DFT results

In2AlGaAsSb3 (Amm2) by HSEsol (remark: doubtful: the step to a band edge, which was taken from another method's bands, may not hold here) => calculated band gap 0.00 eV
IrMn (C2/m), (001) plane strained biaxially by -0.75% by PET-OMat-S (machine-learned potential) => energy relative to the unstrained cell 0.875 meV/atom, mean in-plane stress, positive in tension -0.497 GPa
InSbSeTe2, atomically thin sheet by DFT (PBEsol) (remark: doubtful) => ionization potential 5.41 eV
cubic germanium telluride by DFT-LDA => volume 25.5 Å³ per atom [measured: volume = 26.81 Å³/atom (diffraction)]
Fe2GaInO6 (P-3m1), (10-10) in-plane biaxial strain of +1.5%, no out-of-plane cell relaxation by DFT (PBE) (remark: doubtful) => density of states within about 0.2 eV of the Fermi level 0.545 states/eV per atom, spin polarisation near the Fermi level 30.81 %
Zr3W3Bi2 (R32) by DFT (PBE) => density of states within about 0.2 eV of the Fermi level 0.493 states/eV per atom
S3SeSn4 (C2/m) by r2SCAN meta-GGA => volume 25.2 Å³ per atom
BaCaO6Ti2 (P4/mmm), -2% [001] uniaxial strain by PW91 (remark: doubtful) => hole mass (harmonic mean over directions) 1.147 m_e
gallium antimonide by DFT (PBEsol) => bulk modulus 51 GPa [measured: bulk modulus = 57 GPa]
HfZrGe2O8 (C2/m), +1% uniaxial strain along [010] by r2SCAN meta-GGA => calculated smallest direct gap 1.884 eV
hexagonal dinickel phosphide by DFT (PBE) => density of states within about 0.2 eV of the Fermi level 0.611 states/eV per atom
AgSbF2Br2 (P4mm), -1% biaxial strain in the (001) plane by DFT-LDA (remark: doubtful: it relaxed to a cell whose proportions differ from the given one's by over 8%) => calculated band gap 0.00 eV